Calculated properties

TiNbO4 (space group I41md)
functional: PET-OMat-S (machine-learned potential)
G_Hill: 80.40 GPa
Young's modulus E in the Hill approximation: 212.4 GPa
second-order elastic constant C11: 412.4 GPa
second-order elastic constant C12: 32.64 GPa
second-order elastic constant C13: 137.3 GPa
second-order elastic constant C33: 343.6 GPa

Al3Ag (space group Pm-3m)
functional: MACE-MPA-0 (machine-learned potential)
G_Hill: 11.09 GPa
Young's modulus E in the Hill approximation: 31.77 GPa
second-order elastic constant C11: 112.0 GPa
second-order elastic constant C12: 61.61 GPa
second-order elastic constant C44: 5.93 GPa
Voigt-Reuss-Hill Poisson ratio ν_VRH: 0.432

t-Te
functional: r²SCAN+D3(BJ)
G_Hill: 16.09 GPa
Young's modulus E in the Hill approximation: 39.14 GPa
second-order elastic constant C11: 31.74 GPa
second-order elastic constant C12: 7.26 GPa
second-order elastic constant C13: 22.50 GPa
second-order elastic constant C33: 71.93 GPa
experimental value: shear modulus = 16 GPa (trigonal), Young's modulus = 41 GPa, C11 = 32.7 GPa (single crystal, 295 K, sound velocity), C12 = 8.45 GPa (single crystal), C13 = 26 GPa, C33 = 72.2 GPa (trigonal, single crystal)

InS (space group C2/m)
functional: PBE+D3(BJ)
G_Hill: 19.64 GPa
Young's modulus E in the Hill approximation: 49.79 GPa
Voigt-Reuss-Hill Poisson ratio ν_VRH: 0.268

RbLaOSe (space group Pmm2)
functional: PBE
G_Hill: 11.61 GPa
Young's modulus E in the Hill approximation: 30.81 GPa
Voigt-Reuss-Hill Poisson ratio ν_VRH: 0.327
isotropic aggregate V_P: 3.319 km s⁻¹
S-wave velocity of the polycrystalline material: 1.683 km s⁻¹

Ge7Sn (space group P3m1)
functional: PBEsol
G_Hill: 38.41 GPa
Young's modulus E in the Hill approximation: 95.59 GPa
second-order elastic constant C11: 115.5 GPa
second-order elastic constant C12: 40.12 GPa
second-order elastic constant C13: 28.54 GPa
second-order elastic constant C33: 135.7 GPa

Ni4AlSi (space group P-6m2)
functional: SevenNet-l3i5 (machine-learned potential)
G_Hill: 40.75 GPa
Young's modulus E in the Hill approximation: 114.2 GPa
second-order elastic constant C11: 283.4 GPa
second-order elastic constant C12: 215.9 GPa
second-order elastic constant C13: 116.2 GPa
second-order elastic constant C33: 294.5 GPa

TaCu (space group R-3m)
functional: PET-OMat-S (machine-learned potential)
G_Hill: 28.06 GPa
Young's modulus E in the Hill approximation: 79.65 GPa
relative total energy (P63/mmc phase taken as zero): -356.9 meV per atom
Voigt-Reuss-Hill Poisson ratio ν_VRH: 0.419
isotropic aggregate V_P: 3.935 km s⁻¹
S-wave velocity of the polycrystalline material: 1.468 km s⁻¹

In2GaAl2N5 (space group R3m)
functional: PET-OMat-S (machine-learned potential)
G_Hill: 84.04 GPa
Young's modulus E in the Hill approximation: 212.5 GPa
second-order elastic constant C11: 274.5 GPa
second-order elastic constant C12: 87.05 GPa
second-order elastic constant C13: 73.43 GPa
second-order elastic constant C33: 340.0 GPa

Mg4ZrSiO8 (space group C2/m)
functional: PBE
G_Hill: 74.34 GPa
Young's modulus E in the Hill approximation: 190.2 GPa
Voigt-Reuss-Hill Poisson ratio ν_VRH: 0.279
isotropic aggregate V_P: 8.090 km s⁻¹
S-wave velocity of the polycrystalline material: 4.479 km s⁻¹

Ti3Zn (space group Pm-3m), at the lattice parameters of Ti3Au
functional: MACE-MPA-0 (machine-learned potential)
G_Hill: 36.92 GPa
Young's modulus E in the Hill approximation: 97.36 GPa
second-order elastic constant C11: 111.7 GPa
second-order elastic constant C12: 78.14 GPa
second-order elastic constant C44: 62.14 GPa
Voigt-Reuss-Hill Poisson ratio ν_VRH: 0.318

Na2NiF6 (space group Fm-3m)
functional: CHGNet 0.3.0 (machine-learned potential)
G_Hill: 12.99 GPa
Young's modulus E in the Hill approximation: 34.91 GPa
second-order elastic constant C11: 53.24 GPa
second-order elastic constant C12: 29.27 GPa
second-order elastic constant C44: 13.70 GPa
Voigt-Reuss-Hill Poisson ratio ν_VRH: 0.344

InAl2Sb2As (space group Imm2)
functional: PBEsol
G_Hill: 27.93 GPa
Young's modulus E in the Hill approximation: 71.53 GPa
hole effective mass (harmonic mean over directions): 0.120 m₀

CaHfTa2O8 (space group P2)
functional: MACE-MPA-0 (machine-learned potential)
G_Hill: 55.23 GPa
Young's modulus E in the Hill approximation: 147.0 GPa
Voigt-Reuss-Hill Poisson ratio ν_VRH: 0.331
isotropic aggregate V_P: 5.324 km s⁻¹
S-wave velocity of the polycrystalline material: 2.679 km s⁻¹
Debye characteristic temperature from elastic data: 382.9 K

HfSiS (space group P4/nmm)
functional: PBE
G_Hill: 92.77 GPa
Young's modulus E in the Hill approximation: 227.6 GPa
second-order elastic constant C11: 253.6 GPa
second-order elastic constant C12: 86.08 GPa
second-order elastic constant C13: 82.62 GPa
second-order elastic constant C33: 240.4 GPa

CGeSi14 (space group P-42m)
functional: PET-OMAD-S (machine-learned potential)
G_Hill: 55.80 GPa
Young's modulus E in the Hill approximation: 140.3 GPa
second-order elastic constant C11: 152.4 GPa
second-order elastic constant C12: 70.63 GPa
second-order elastic constant C13: 67.37 GPa
second-order elastic constant C33: 151.5 GPa